When ErPt2 (space group Fd-3m) is calculated with OFR2, the atomic volume is 18.0 Å3/atom. In experiments on ErPt2 (Fd-3m), the volume is 18.11 Å³/atom (diffraction).

When As2Mn2Sr (space group P-3m1, No. 164) is calculated with rev-vdW-DF2, the atomic volume is 21.9 Å3/atom.

We ran revTPSS on Pb4(BO3)2(SO4) (space group P21/c) and found that its atomic volume is 14.9 Å3/atom. Measurements on it find a volume of 14.55 Å³/atom (294 K, diffraction).

We ran RPBE on Ge3V5 (space group I4/mcm, No. 140) and found that its atomic volume is 14.2 Å3/atom. When Ge3V5 (P63/mcm) is measured, the volume is 14.23 Å³/atom (diffraction).